Calculations on Hf2Ta3O10 [C2/m] with MACE-MPA-0 (machine-learned potential) yield a volume of 10.6 Å³/atom.
Calculations on Sr3ZrTiO7 [I4mm] with GGA-PBEsol yield a volume of 13.8 Å³/atom.
With GFN1-xTB (tight binding), we obtain for beta-silicon nitride [P63/m] (under biaxial strain of -0.8% in the (11-20) plane) a volume of 11.2 Å³/atom. Experimentally, unstrained Si3N4 (P63/m) has a volume of 10.40 Å³/atom (295 K, diffraction).
With GGA-PBE, we obtain for Sn2GeSi [Pmm2] (under biaxial strain of -2% in the (001) plane) a volume of 28.4 Å³/atom.
Calculations on Ti (titanium) [Fm-3m] with EAM (force field) yield a volume of 17.9 Å³/atom. In the lab, Ti (P63/mmc) shows a volume of 17.66 Å³/atom (diffraction).
Calculations on Mg2Zn4SSe5 [P3m1] (under biaxial strain of -0.8% in the (0001) plane) with DFT-LDA yield a volume of 22.7 Å³/atom.
Calculations on ZrTi2MoSi8 [C222] with PET-OMAD-S (machine-learned potential) yield a volume of 14.3 Å³/atom.
Calculations on HfMoZrTiO8 [P2] with GGA-PBEsol yield a volume of 13.0 Å³/atom.